## Be2BrCl3 (Cm, #8)
PET-OMAD-S+D3(BJ) (machine-learned potential) results
atomic volume: 21.8 Å³/atom

## gamma-yttrium pyrosilicate, (010) face, 5.4 Å film
HSE06@PBE results
calculated direct gap E_g,dir: 5.498 eV

## CaSrO4 (I422, #97)
PBEsol results
atomic volume: 12.4 Å³/atom

## orthorhombic iron tetraboride
PBE results
remark: doubtful
electronic density of states near the Fermi level (within about 0.4 eV): 0.321 states/eV per atom

## rock salt silver(I) chloride, (110) face, 9.6 Å film
PW91 results
remark: doubtful: it includes the strain energy of another functional's geometry
surface energy σ: 0.27 J m⁻²

## Ti2NbMoN4 (P-3m1, #164), V_Mo^×, 32-atom cell
PBEsol results
electronic density of states near the Fermi level (within about 0.4 eV): 0.613 states/eV per atom

## AlN (Fm-3m), (110) surface, 15.7 Å film
HSE06 results
calculated direct gap E_g,dir: 2.476 eV
experiment: AlN (F-43m): smallest direct gap = 5.93 eV (film, spectroscopic ellipsometry)

## cubic rubidium cadmium trifluoride (Pm-3m, #221), V_F^×, 40-atom cell
r2SCAN results
remark: doubtful
total spin moment m_s of the cell: 1 μB

## HfTiSi4 (Amm2, #38), (010) face, 7.2 Å film
PBE results
⟨d_NN⟩: 2.500 Å
extent of the slab's atomic coordinates along the surface normal: 6.042 Å
shortest interatomic distance: 2.372 Å

## AgAlO2 (Pna21), (010) surface, 10.3 Å film
RPBE results
electron affinity (EA): 4.82 eV

## Pb3S2Se (Imm2, #44), (100) face, 6.5 Å film
PET-OMAD-S (machine-learned potential) results
remark: doubtful
surface energy σ: 0.64 J m⁻²

## Sb2STe2, isolated sheet
PBEsol results
remark: doubtful
electron affinity (EA): 4.91 eV

## NaCl-type indium monotelluride, (001) face, 18.5 Å film
PBEsol results
workfunction: 4.34 eV

## TiWC2 (R-3m, #166), B_C, 1 in 26
LDA results
electronic density of states near the Fermi level (within about 0.4 eV): 0.327 states/eV per atom

## δ′-niobium mononitride, (10-10) face, 5.1 Å film
PBEsol results
⟨d_NN⟩: 2.113 Å
extent of the slab's atomic coordinates along the surface normal: 3.786 Å
shortest interatomic distance: 2.097 Å

## Pb3Hf3N8 (Imm2, #44)
PBE results
lattice parameter a: 6.583 Å
unit cell dimension b: 6.585 Å
lattice parameter c: 9.531 Å

## rhombohedral molybdenum disulphide, isolated sheet, 4 layers
r2SCAN+rVV10 results
remark: doubtful
E_vac − E_VBM: 5.51 eV
experiment: MoS2 (2H monolayer, P63/mmc): ionisation energy = 6.02 eV (monolayer, UPS)

## WSSe, isolated sheet
r2SCAN results
remark: doubtful
E_vac − E_VBM: 5.29 eV

## zinc-blende InP (F-43m), (110) surface, 4.2 Å film
GLLB-SC results
calculated energy gap: 3.05 eV
experiment: bulk InP (zincblende, F-43m): band gap = 1.42 eV (direct)

## TiRuO4 (Cmmm, #65), (100) face, 6.5 Å film
PBE results
⟨d_NN⟩: 1.889 Å
extent of the slab's atomic coordinates along the surface normal: 5.942 Å
shortest interatomic distance: 1.825 Å

## B3N2P (P3m1, #156), Si_P, 1 in 4
r2SCAN+rVV10 results
remark: doubtful: it includes the strain energy of another functional's geometry
substitution energy: 1.46 eV

## Ga2Al3P4As (R3m, #160), (11-20) face, 5.9 Å film
PBE results
surface energy σ: 0.83 J m⁻²

## CuAu-ordered InAlAs2 (P-4m2, #115), V_As^×, 32-atom cell
SCAN results
calculated widest gap in the density of states around E_F: 0.984 eV
calculated E_LUMO − E_HOMO: 0.000 eV

## Ru2CoNiAl4 (R-3m), neutral Co-on-Ru antisite, 32-atom cell, from the pure elements
SCAN results
remark: doubtful: it includes the strain energy of another functional's geometry
E_f: 0.88 eV